When Sr2MgPd4Si3 (space group P-4m2) is calculated with r²SCAN+SOC, the electronic density of states near the Fermi level (within about 0.4 eV) is 0.492 states/eV per atom.
We ran PBEsol on the L21 InMnNi2(110) surface (8.4 Å film) and found that its surface energy γ is 1.57 J m-2.
We ran r²SCAN on SiGe (space group Pnnm) and found that its atomic volume is 21.3 Å³/atom.
We ran r²SCAN+rVV10 on the neutral Co vacancy in Co2HfP2 (space group P-3m1, trigonal) (30-atom cell) and found that its electronic density of states near the Fermi level (within about 0.4 eV) is 0.664 states/eV per atom.
When zinc-blende AlP (space group F-43m) is calculated with HISS, the calculated max. energy gap near EF is 2.628 eV and the calculated HOMO-LUMO energy gap ΔEHL is 2.628 eV. Measurements on AlP (F-43m) find a band gap of 2.5 eV (sphalerite, 298 K).
We ran r²SCAN+rVV10 on the neutral Sc vacancy in Co3ScTi2 (space group P4/mmm, tetragonal) (24-atom cell) (remark: doubtful) and found that its electronic density of states near the Fermi level (within about 0.4 eV) is 0.464 states/eV per atom, its spin polarisation near the Fermi level is 46.21 %, its net spin magnetisation per cell is 6.017 μB and its largest local spin magnetic moment μ_spin is 1.282 μB.
When Hf2MoS5Se5Ti2 (space group Cm, monoclinic) is calculated with BEEF-vdW, the electronic density of states near the Fermi level (within about 0.4 eV) is 0.341 states/eV per atom, the spin polarisation near the Fermi level is 20.94 % and the largest local spin magnetic moment μ_spin is 1.203 μB.
When the Au3GaMg4(110) surface (space group P4/mmm, tetragonal) (6.9 Å film) is calculated with LDA (remark: doubtful), the electronic density of states near the Fermi level (within about 0.2 eV) is 0.344 states/eV per atom.
When the Cu2PdTi2(110) surface (space group P4/nmm, tetragonal) (4.5 Å film) is calculated with HSEsol, the calculated VBM–CBM gap is 0.00 eV.
When S2Sn6Te7 (space group P1, triclinic) is calculated with LDA, the electronic density of states near the Fermi level (within about 0.4 eV) is 0.473 states/eV per atom.
When the neutral Al vacancy (site 2 of 4) in Al8Ca3La (space group R3m, rhombohedral) (48-atom cell) is calculated with r²SCAN+SOC, the electronic density of states near the Fermi level (within about 0.4 eV) is 0.483 states/eV per atom.
When Br4KPdRb (space group Pmmm, orthorhombic) is calculated with HSE06, the unit cell dimension a is 4.491 angstrom, the lattice parameter b is 7.499 angstrom and the unit-cell edge length c is 7.722 angstrom.
We ran mBEEF on a Ge dopant on a C site in CGaTa2 MAX phase (1 in 8) (remark: doubtful: it includes the strain energy of another functional's geometry) and found that its energy of substitution is 4.67 eV.
When LaBiO2IBr (space group Imm2) is calculated with vdW-DF-C09, the electron effective mass m* is 0.26 m_0.
When the Ca2Ga6La(10-10) surface (space group P6/mmm, hexagonal) (12.7 Å film) is calculated with PBEsol, the average nearest-neighbor distance is 2.736 angstrom, the geometric slab thickness excluding atomic radii is 10.86 angstrom and the separation of the closest pair of atoms is 2.456 angstrom.
When CdAl4P4S (space group Cm) is calculated with r²SCAN+D4, the calculated VBM–CBM gap is 2.06 eV.
When an isolated sheet of Cl2Se2Th (space group C2/m, monoclinic) (3 layers) is calculated with r²SCAN+D3(BJ), the electron effective mass m* is 1.45 m_0.
We ran r²SCAN+SOC on the (0001) surface of Mg4Pt3 (space group R-3m) (14.1 Å film) and found that its work function φ is 3.33 eV.
When HfNb17C15 (space group Cm) is calculated with HSE12, the electronic density of states near the Fermi level (within about 0.4 eV) is 0.256 states/eV per atom.
We ran rev-vdW-DF2 on Bi substituting for Sn (site 2 of 5) in Sn5Ge8Si (space group Cm) (1 in 15) and found that its calculated HOMO-LUMO energy gap ΔEHL is 0.000 eV.
When Ge2NbTa2 (space group P4/mbm, tetragonal) is calculated with HSE06, the electronic density of states near the Fermi level (within about 0.2 eV) is 0.428 states/eV per atom.
We ran r²SCAN+D3(BJ) on a Sb dopant on a Te site in Cl2Mg2Te (space group R-3m, rhombohedral) (1 in 7) (remark: doubtful: the moment doesn't fit the electron count, so bands are partly filled on this k-mesh) and found that its calculated max. energy gap near EF is 1.288 eV and its calculated HOMO-LUMO energy gap ΔEHL is 0.000 eV.
We ran r²SCAN on Ba2GaIn3O8 (space group R-3m, rhombohedral) and found that its calculated VBM–CBM gap is 1.96 eV.
We ran PBEsol on the CsP2RbZn2(11-20) surface (space group P-3m1, trigonal) (6.1 Å film) and found that its calculated direct band gap is 1.040 eV.
We ran BEEF-vdW on the CaCdHP(11-20) surface (space group P6_3mc, hexagonal) (10.5 Å film) (remark: doubtful: it includes the strain energy of another functional's geometry) and found that its surface energy γ is 0.70 J m-2.
When lithium orthotantalate (space group P2/c, monoclinic) is calculated with LDA, the calculated max. energy gap near EF is 4.519 eV and the calculated HOMO-LUMO energy gap ΔEHL is 4.519 eV. In the lab, Li3TaO4 (alloy, Fm-3m) shows a band gap of 4.65 eV.
We ran HSE03 on the (10-10) surface of Mg3Pd4Al2 (space group P-3m1) (11.3 Å film) and found that its calculated VBM–CBM gap is 0.00 eV.
We ran r²SCAN on the neutral F vacancy in BrF4Li (space group I-4, tetragonal) (48-atom cell) and found that its mean outward NN displacement Δr around the defect is 0.625 angstrom and its maximum displacement of a host atom from its unrelaxed position is 1.417 angstrom.
We ran PET-OMAD-S (machine-learned potential) on Pb substituting for Ag (14-fold site) in SrAg6Sn2 (space group P4/mmm) (1 in 24) and found that its energy of substitution is 0.53 eV.
We ran r²SCAN on AuCu3-type In3Tm and found that its atomic volume is 24.5 Å³/atom. As measured, In3Tm (Pm-3m) has a volume of 23.53 Å³/atom (diffraction).
We ran PBEsol on the neutral In vacancy in AgIn2Sr (space group Cmcm, orthorhombic) (32-atom cell) and found that its electronic density of states near the Fermi level (within about 0.4 eV) is 0.421 states/eV per atom.
We ran N12 on CaCu2Sr2 (space group P4/mbm, tetragonal) and found that its electronic density of states near the Fermi level (within about 0.4 eV) is 0.650 states/eV per atom.